Calculated properties

Calculations on ordered Cs0.5K0.5InPb (P4mm, no. 99) with r²SCAN yield a mean atomic volume of 38.5 Å³/atom.
Calculations on Al3WHf2 (R-3m, no. 166) with PET-OMAD-S (machine-learned potential) yield a mean atomic volume of 17.1 Å³/atom.
With AM05, we obtain for Zn2Ba2Sb2O (P6_3/mmc, no. 194) a mean atomic volume of 26.0 Å³/atom.
Calculations on 3R-MoS2 (R3m, no. 160) (under 2 GPa pressure) with LDA yield a mean atomic volume of 16.3 Å³/atom. Measurements on MoS2 (R3m) at ambient pressure find a volume of 17.61 Å³/atom (diffraction).